{"formula": "W2SeTe3", "sg": "P3m1", "xc": "rVV10", "lowest optical phonon frequency at Γ (imaginary shown as negative) [cm-1]": 20.84}
{"formula": "beryllium sulfate", "sg": "No. 82", "case": "at 8 GPa", "xc": "PBE", "lowest optical phonon frequency at Γ (imaginary shown as negative) [cm-1]": 223.1, "mean electronic dielectric constant ε∞": 2.609}
{"formula": "KSrCO3F", "sg": "P-6m2", "case": "+4.5% uniaxial strain along [0001], other dimensions held", "experiment": "unstrained KSrCO3F (P-6m2): size of the birefringence = 0.1049 (at 1064 nm, refractive indices measured at five wavelengths)", "xc": "PBE+D3(BJ)-ATM", "lowest optical phonon frequency at Γ (imaginary shown as negative) [cm-1]": 71.62, "mean electronic dielectric constant ε∞": 2.289, "n_avg (long-wavelength limit, mean over directions)": 1.513, "birefringence Δn (ne − no)": -0.120}
{"formula": "strontium palladium oxide (Sr₂PdO₃)", "sg": "No. 71", "case": "+0.75% biaxial strain in the (100) plane", "xc": "r²SCAN", "lowest optical phonon frequency at Γ (imaginary shown as negative) [cm-1]": -72.49}
{"formula": "Ga₂PAs", "sg": "No. 156", "xc": "PBE+D3", "lowest optical phonon frequency at Γ (imaginary shown as negative) [cm-1]": 62.89}
{"formula": "bismuth antimonide (Bi₃Sb)", "sg": "No. 160", "case": "+1.5% biaxial strain in the (0001) plane", "xc": "PET-OMAD-S (machine-learned potential)", "lowest optical phonon frequency at Γ (imaginary shown as negative) [cm-1]": 48.86}
{"formula": "silver sulfide", "sg": "No. 63", "case": "+2.4% biaxial strain in the (100) plane", "xc": "PBEsol", "lowest optical phonon frequency at Γ (imaginary shown as negative) [cm-1]": 28.07}
{"formula": "lead indium oxide (Pb₂In₂O₅)", "sg": "No. 46", "xc": "SevenNet-0+D3(BJ) (machine-learned potential)", "lowest optical phonon frequency at Γ (imaginary shown as negative) [cm-1]": 47.47}